When BaSrSi4 in P2/m is calculated with DFT (PBEsol), the cell volume per atom is 24 A^3/atom.
When CsCl-type LuAu (-1% biaxial strain parallel to (111)) is calculated with DFT (PBE), the cell volume per atom is 22 A^3/atom. Measurements on unstrained LuAu (Pm-3m) find a volume of 21.35 Å³/atom (diffraction).
We ran rSCAN on SnSiGe2 in P-4m2 and found that its cell volume per atom is 25 A^3/atom.
We ran DFT (PBEsol) on MgTiNi2Bi2 in R3m (-2% biaxial strain parallel to (0001)) and found that its cell volume per atom is 18 A^3/atom.
When MoCoAl10 in R-3 (ε_[1-100] = -0.5%, uniaxial) is calculated with MACE-MPA-0 (machine-learned potential), the cell volume per atom is 15 A^3/atom.
When Si3C in R3m (ε_[1-100] = -3%, uniaxial) is calculated with Tersoff (force field), the cell volume per atom is 14 A^3/atom.
We ran MACE-MPA-0 (machine-learned potential) on RuNiSi4 in R-3m (at 6 GPa) and found that its cell volume per atom is 14 A^3/atom.
We ran EAM (force field) on NiCu3 in Pm-3m and found that its cell volume per atom is 12 A^3/atom.
We ran PET-MAD-S 1.6 (machine-learned potential) on SnSi3Ge4 in P3m1 and found that its cell volume per atom is 23 A^3/atom.
We ran DFT-LDA on BaMg2Bi2 in P-3m1 and found that its cell volume per atom is 33 A^3/atom. Experimentally, it has a volume of 33.63 Å³/atom (diffraction).
When Si3C2Ge in P3m1 (under 4 GPa) is calculated with GFN1-xTB (tight binding) (remark: doubtful: it relaxed to a cell whose proportions differ from the given one's by over 8%), the cell volume per atom is 14 A^3/atom.
When MgSnO3 in R3m (-1% biaxial strain in the (0001) plane) is calculated with rev-vdW-DF2, the cell volume per atom is 14 A^3/atom.
We ran DFT (PBEsol) on CdZnTi2O6 in R3 and found that its cell volume per atom is 11 A^3/atom.
We ran MACE-MPA-0+D3(BJ) (machine-learned potential) on MgZn2O3 in P3m1 (P3m1 chemical order, 33% hetero-pairs) and found that its cell volume per atom is 12 A^3/atom.
When SnZnO2 in P4mm is calculated with DFT-LDA, the cell volume per atom is 16 A^3/atom.
We ran DFT (PBEsol) on SiC in P21 and found that its cell volume per atom is 10 A^3/atom. When SiC (R3m) is measured, the volume is 10.33 Å³/atom (diffraction).